First-principles data

As measured, Sb4O6 (senarmontite, cubic, Fd-3m) has a formation enthalpy of -336.8 kcal/mol (298 K). Within r2SCAN, tetragonal antimony sesquioxide (Sb$_{2}$O$_{3}$) (P4$_{1}$2$_{1}$2, No. 92) is found to have an E$_{f}$ of -1.36 eV atom⁻¹. orthorhombic Ta$_{3}$Ti$_{2}$C$_{3}$N$_{2}$ (Immm, No. 71) was studied in r2SCAN, where its total magnetic moment per atom equals 0.00 μB/atom. Within HSE06, BaPtO3 (barium platinate) (Pm-3m, No. 221) is found to have an atomic volume of 13.1 Å^3/atom. Within PBE force theorem, mean field, orthorhombic NiTeO$_{4}$ (Pnc2, No. 30) (transition: Néel) is found to have a Néel temperature in the mean-field approximation (force theorem) of 235 K. Within r2SCAN+U, AgCrF7 (Imma) is found to have a largest atomic magnetic moment of 0.91 μ_B, a magnetization of 0.00 T and a min(E$_{non}$-FM) − E$_{FM}$ of -32 meV per magnetic atom. Within HSE06, tetragonal GaPbRbO$_{4}$ (I$\bar{4}$, No. 82) is found to have an atomic volume of 19.7 Å^3/atom. rhombohedral Mn$_{2}$CN$_{3}$ (R$\bar{3}$m, No. 166) was studied in r2SCAN, where its ρ$_{calc}$ equals 4.43 g/cm3, its E$_{compound}$ − E$_{competing}$ phases equals 65 meV per atom, its E$_{coh}$ equals 5.08 eV atom⁻¹ and its D(E$_{F}$) equals 0.18 per eV per atom. Within r2SCAN+U, tetragonal FeLi$_{4}$O$_{5}$ (I4/m, No. 87) is found to have a ρ$_{calc}$ of 3.29 g/cm3, an E$_{compound}$ − E$_{competing}$ phases of 113 meV per atom and a D(E$_{F}$) of 0.27 per eV per atom. rhombohedral La$_{2}$TeF$_{4}$ (R$\bar{3}$m, No. 166) was studied in r2SCAN+rVV10, where its E$_{f}$ equals -3.95 eV atom⁻¹. Within HSE06, monoclinic TiHf$_{2}$O$_{6}$ (P2$_{1}$/c, No. 14) is found to have a theoretical direct band gap of 4.77 eV, a theoretical E$_{gap}$ with SO coupling of 4.69 eV, a ρ$_{calc}$ of 8.34 g/cm3 and an E$_{compound}$ − E$_{competing}$ phases of 40 meV per atom. orthorhombic silver indium disulfide was studied in r2SCAN, where its largest principal effective mass of holes equals 1.90 m₀, its m*$_{DOS}$,h equals 1.36 m₀, its VB1–VB2 splitting at the VBM equals 0.07 eV and its minimum splitting between the top two valence bands near the VBM equals 0.00 eV. Within r2SCAN+U, Li4Cr3F12 (C2) is found to have a ρ$_{calc}$ of 3.52 g/cm3 and an E$_{compound}$ − E$_{competing}$ phases of 10 meV per atom. Within r2SCAN, tetragonal IrNiSr$_{2}$O$_{5}$ (P4/mmm, No. 123) is found to have an atomic volume of 13.1 Å^3/atom. Measurements on MnSb2S4 (Pnma) find a volume of 22.45 Å³/atom (diffraction). monoclinic MnSb$_{2}$S$_{4}$ (P2$_{1}$/m, No. 11) was studied in a learned potential, on a structure that the potential relaxed and DFT didn't, where its equilibrium volume V$_{0}$ from ML force field relaxation only (no DFT relaxation) equals 22.44 Å^3/atom, its energy of formation ΔE$_{f}$ from a machine-learned interatomic potential at the geometry optimized with that potential rather than DFT equals -0.473 eV atom⁻¹ and its ΔE$_{MLIP}$ vs. competing phases (MLIP-relaxed, not DFT-relaxed) equals 79 meV per atom. Within r2SCAN+rVV10, rhombohedral hexaboron monoxide (B$_{6}$O) (R$\bar{3}$m, No. 166) is found to have a theoretical band gap of 2.12 eV. cubic MoKCs$_{2}$F$_{6}$ (Fm$\bar{3}$m, No. 225) was studied in r2SCAN+U (remark: the magnetic order is undecided), where its largest atomic magnetic moment equals 1.75 μ_B, its magnetization equals 0.18 T and its min(E$_{non}$-FM) − E$_{FM}$ equals 0.0 meV per magnetic atom. Within derived from G0W0 with the Bethe-Salpeter equation (from r2SCAN), orthorhombic disodium peroxide (Na$_{2}$O$_{2}$) (Immm, No. 71) is found to have a theoretical absolute difference between the optical band gap and 3.9 eV of 0.54 eV. Within r2SCAN, orthorhombic OsMg$_{3}$H$_{6}$ (Cmc2$_{1}$, No. 36) is found to have an E$_{f}$ of -0.33 eV atom⁻¹. orthorhombic Ga$_{2}$PdY (Cmcm, No. 63) was studied in r2SCAN, where its bulk modulus B equals 107 GPa. orthorhombic CoZnO$_{2}$ (Pmc2$_{1}$, No. 26) was studied in r2SCAN+U, where its ρ$_{calc}$ equals 5.45 g/cm3 and its E$_{compound}$ − E$_{competing}$ phases equals 4 meV per atom. tetragonal AlAgSiTe$_{4}$ (I$\bar{4}$, No. 82) was studied in r2SCAN, where its atomic volume equals 31.2 Å^3/atom. monoclinic NbTiCsO$_{5}$ (C2/m, No. 12) was studied in r2SCAN, where its total magnetic moment per atom equals 0.00 μB/atom. triclinic K$_{5}$As$_{2}$O$_{4}$N$_{9}$ (P1, No. 1) was studied in HSE06, where its theoretical direct band gap equals 5.42 eV. Within r2SCAN+U, monoclinic FeCaF$_{6}$ (C2/c, No. 15) (remark: the magnetic order is undecided) is found to have a largest atomic magnetic moment of 3.31 μ_B, a magnetization of 0.00 T and a min(E$_{non}$-FM) − E$_{FM}$ of 0.0 meV per magnetic atom. Within r2SCAN, orthorhombic NiFeW$_{2}$Si$_{2}$ (Cmcm, No. 63) is found to have a largest atomic magnetic moment of 1.39 μ_B, a magnetization of 0.00 T, a magnitude of the spin polarization at the Fermi level of 0.0 % and a min(E$_{non}$-FM) − E$_{FM}$ of -27 meV per magnetic atom. Measurements on Ba(OH)2(H2O) (phase not stated) find a formation enthalpy of -298.4 kcal/mol (298 K). Within r2SCAN+rVV10, monoclinic Ba(OH)$_{2}$·H$_{2}$O (Cm, No. 8) is found to have an E$_{f}$ of -1.63 eV atom⁻¹. Within PBE, double perovskite MoNiBa$_{2}$O$_{6}$ (Fm$\bar{3}$m, No. 225) is found to have an E$_{f}$ of -2.20 eV atom⁻¹. orthorhombic PtNa$_{2}$O$_{2}$ (Immm, No. 71) was studied in r2SCAN+rVV10, where its total magnetic moment per atom equals 0.00 μB/atom. Within r2SCAN+rVV10, tetragonal MnCu$_{2}$Te$_{2}$ (P$\bar{4}$m2, No. 115) is found to have an E$_{f}$ of -0.13 eV atom⁻¹. Within r2SCAN+rVV10, Hg3AlAsTe3 (R3m) is found to have a G-modulus of 14 GPa and a Young modulus of 39 GPa. Within r2SCAN, HfMn6GaGe5 (P6mm) is found to have a largest atomic magnetic moment of 2.46 μ_B, a magnetization of 0.00 T, a magnitude of the spin polarization at the Fermi level of 0.0 % and a min(E$_{non}$-FM) − E$_{FM}$ of -18 meV per magnetic atom. tetragonal BeVC (P4/nmm, No. 129) was studied in PBE, where its total magnetic moment per atom equals 0.00 μB/atom.